First-principles data

Measurements on BaSbO3 (breathing-distorted cubic perovskite, Fm-3m) find a smallest direct gap of 2.54 eV (powder, 300 K, diffuse reflectance spectroscopy). According to HSE06, BaSbO3 in #12 has a calculated band gap of 1.42 eV. At the HISS+SOC level, the (010) surface of SnPtO4 in Cmmm (13.2 Å film) shows a calculated band gap of 1.42 eV.